Simulation summary

Hg2Cd (space group I4/mmm) | MACE-MPA-0 (machine-learned potential) (remark: doubtful: it relaxed to a cell whose proportions differ from the given one's by over 8%; without LO-TO splitting) | highest zone-center phonon: 72 cm⁻¹
NbRu2Al (space group Fm-3m) | DFT (PBE) | formation energy: -0.6 eV per atom
Pb2SnTiO6 (space group Pmm2) | DFT (PBEsol) | lattice constant a: 3.995 Å | lattice constant b: 7.928 Å | lattice constant c: 4.150 Å | density: 8.554 g/cm³ | mean distance to the nearest neighbour: 2.046 Å | shortest distance from Pb to another atom: 2.497 Å
orthorhombic MgGeN2, +1.5% (001) biaxial strain | HSE06@PBE | calculated smallest direct gap: 3.814 eV; vs experiment: MgGeN2 (Pna21): band gap 4.28 eV (film, optical transmittance)
Zr2Co3Pd3 (space group P63/mmc) | DFT (PBE) | formation energy: -0.4 eV per atom
InGaSeTe (space group Cm), -0.5% (100) biaxial strain | DFT (PBEsol) | longest distance from Ga to its first shell of neighbours: 2.982 Å | strain normal to the (100) plane: 0.350 %
Co4AlSiO8 (space group F-43m), uniaxial strain ∥ [111]: -2.4% | DFT (PBE) | calculated band gap: 0.0 eV
BaCaTi2O6 (space group P4/mmm), at 8 GPa | r2SCAN meta-GGA | volume: 12 Å³ per atom
GaB3N2P2 (space group Imm2), +1.6% (010) biaxial strain | PBE+D3(BJ) | longest distance from N to its first shell of neighbours: 1.684 Å | strain normal to the (010) plane: -2.410 %
manganese iron phosphide Mn3FeP4 (space group Pm) | DFT (PBE) | volume: 12 Å³ per atom
ScAsO4 (space group I-4) | DFT (PBEsol) (remark: doubtful) | mean distance from the As site to its 4 nearest neighbours: 1.696 Å
cesium antimonide CsSb (space group F-43m) | PET-OMat-S (machine-learned potential) | volume: 89 Å³ per atom; vs experiment: CsSb (P212121): volume 46.16 Å³/atom (diffraction)
Cu3CTe (space group Pmmm) | r2SCAN+rVV10 | density of states within about 0.2 eV of the Fermi level: 0.667 states/eV per atom
yttrium manganese selenide Y2Mn2Se7 (space group Fd-3m) | r2SCAN meta-GGA (remark: not the ground state) | calculated band gap: 0.0 eV
ZrSi3O8 (space group R3m) | HSE06@PBE | calculated band gap: 6.1 eV
intermetallic MnRu3Pt2Pd2 (space group Pmmm) | AM05 (remark: not the ground state) | calculated band gap: 0.0 eV
intermetallic FePdNi (space group Imm2), uniaxial strain ∥ [010]: -3% | MACE-MPA-0 (machine-learned potential) | energy relative to the unstrained cell: 2.510 meV/atom | uniaxial stress, positive in tension: -1.714 GPa
B1 RbCl | PET-OMat-S (machine-learned potential) | longitudinal speed of sound in a polycrystal: 3.034 km/s | transverse speed of sound in a polycrystal: 1.696 km/s | elastic Debye temperature: 167.7 K; vs experiment: longitudinal speed of sound 3.077 km/s (isotropic speed), transverse speed of sound 1.658 km/s (rock salt, 298 K, Hill average of single-crystal elastic constants, ultrasonic pulse), Debye temperature 165 K (calorimetric, limit T to 0 K)
platinum palladium cobalt silicide PtPdCo2Si4 (space group Pm) | DFT (PBE) | shortest distance from Pt to its first shell of neighbours: 2.436 Å | longest distance from Pt to its first shell of neighbours: 2.936 Å
SnGeO4 (space group Cmmm), +0.75% (001) biaxial strain | rigid-ion Morse (force field) | energy relative to the unstrained cell: 1.743 meV/atom | mean in-plane stress, positive in tension: 3.459 GPa
tetragonal Ba2CoSi2O7, nonmagnetic calculation | DFT (PBEsol) | energy relative to the ferromagnetic start: 1260 meV per Co atom
Al2B3N2P3 (space group Cm) | vdW-DF-cx | density of states within about 0.2 eV of the Fermi level: 0.119 states/eV per atom
titanium niobium nitride TiNb5N6 (space group R32) | r2SCAN meta-GGA | density of states within about 0.4 eV of the Fermi level: 0.287 states/eV per atom
intermetallic MnPtNiIn (space group F-43m) | PET-OMat-S (machine-learned potential) | formation energy: -0.3 eV per atom
intermetallic TiTaMoAl (space group F-43m) | PET-OMat-S (machine-learned potential) | shear modulus (Hill average): 40.39 GPa | Young's modulus (Hill average): 112.0 GPa | elastic constant C11: 190.4 GPa | elastic constant C12: 152.4 GPa | elastic constant C44: 66.50 GPa | Poisson's ratio (Hill average): 0.387
zirconium molybdenum silicide ZrMoSi2 (space group Pmm2), cell parameters taken from TiMoSi2 | DFT (PBE) | density of states within about 0.2 eV of the Fermi level: 0.417 states/eV per atom | mean Fermi velocity: 5.866 10⁵ m/s
GeBiSbTe4, sheet | r2SCAN meta-GGA (remark: doubtful) | electron affinity: 4.8 eV
Ga3Al3As2Sb4 (space group Cm), -0.8% (100) biaxial strain | MS2 | calculated band gap: 0.6 eV
ZnSiAsSb (space group R3m), +0.5% (0001) biaxial strain | DFT (PBE) | strain normal to the (0001) plane: -0.294 %
MgHgSeTe (space group P3m1) | DFT (PBEsol) | density: 5.801 g/cm³ | mean distance to the nearest neighbour: 2.650 Å | lattice constant a: 4.446 Å | lattice constant c: 7.214 Å | mean distance from the Mg site to its 4 nearest neighbours: 2.708 Å
GeSiO4 (space group C2/m), at 3 GPa | HSE06@PBE | calculated smallest direct gap: 5.110 eV
cadmium mercury telluride Cd3HgTe4 (space group Cm), -1% (100) biaxial strain | HSE06@PBE | calculated band gap: 1.0 eV; vs experiment: Cd0.75Hg0.25Te (alloy, F-43m): optical gap 1.15 eV (film, electrodeposited as x = 0.72, annealed at 300 C with Hg loss, optical absorption)